First-principles data

formula  space group  experiment  functional  volume [Å3/atom]
ScAu2Si  Cmcm  -  r2SCAN meta-GGA  17.5
orthorhombic Pd14PtAg  Amm2  -  r2SCAN meta-GGA  15.1
monoclinic Ba4GdTc3O12  C2/m  -  r2SCAN meta-GGA  14.9
rhombohedral AcTi4S8  R-3m  -  r2SCAN meta-GGA  22.6
monoclinic C20H18OS  P21  -  r2SCAN+rVV10  9.1
orthorhombic Ba3Co2Sn7  Cmmm  -  r2SCAN meta-GGA  28.0
rhombohedral ScV6Sn4  R-3m  -  r2SCAN meta-GGA  17.5
monoclinic K2Zn2Si8O19  C2  -  r2SCAN meta-GGA  13.4
cubic Ba2FeZrO6  Fm-3m  -  r2SCAN+U  13.6
LaCu2In4  Pnma  -  r2SCAN meta-GGA  21.6
Ag2TeS3  Cmc21  Ag2TeS3 (Cc): volume = 22.90 Å³/atom (diffraction)  r2SCAN+rVV10  25.1
BaMg2Pd  Cmcm  -  r2SCAN meta-GGA  27.4
orthorhombic MnCrO4 (manganese chromate)  Cmcm  volume = 12.84 Å³/atom (298 K, diffraction)  r2SCAN+U  12.7
tetragonal Y5Pd4Zn  P4/mmm  -  r2SCAN meta-GGA  21.6
Sc2ZrCo  Pnma  -  r2SCAN meta-GGA  20.2
tetragonal La2AgAu3Ge4  P-4m2  -  r2SCAN meta-GGA  21.1
orthorhombic CaMn2O2(PO4)2  Fddd  -  r2SCAN+U  10.5
orthorhombic Ti8IrAl2  Immm  -  r2SCAN meta-GGA  16.9
monoclinic Ba3Al2Bi4  C2/c  -  r2SCAN+rVV10  37.8
Rb2CdGeBr6  R-3  -  r2SCAN+rVV10  32.2
tetragonal La4Mg3Ga  P4/mmm  -  r2SCAN meta-GGA  30.3
rhombohedral NaMn2Te4  R-3m  -  r2SCAN+rVV10  26.2
rhombohedral BaAu6Ge3  R3  -  r2SCAN meta-GGA  22.2
rhombohedral Ti2AuAl3  R-3m  -  r2SCAN meta-GGA  16.1